Computed values

[r2SCAN] Hg₃Cd₅S₅Se₃ in P3m1, #156, lattice fixed to that of Hg₃Zn₅S₅Se₃ (remark: without LO-TO splitting): top zone-centre optical mode = 353 cm-1
[PET-MAD-S 1.6 (machine-learned potential)] Sc3Sb in Pm-3n (remark: without LO-TO splitting): top zone-centre optical mode = 301 cm-1
[SevenNet-l3i5 (machine-learned potential)] V₄SiTe₈ in F-43m, #216 (remark: without LO-TO splitting): top zone-centre optical mode = 246 cm-1
[r2SCAN] rhombohedral barium titanate (remark: without LO-TO splitting): top zone-centre optical mode = 525 cm-1 [experimental value: highest zone-centre phonon = 522 cm⁻¹ (single crystal, Raman scattering)]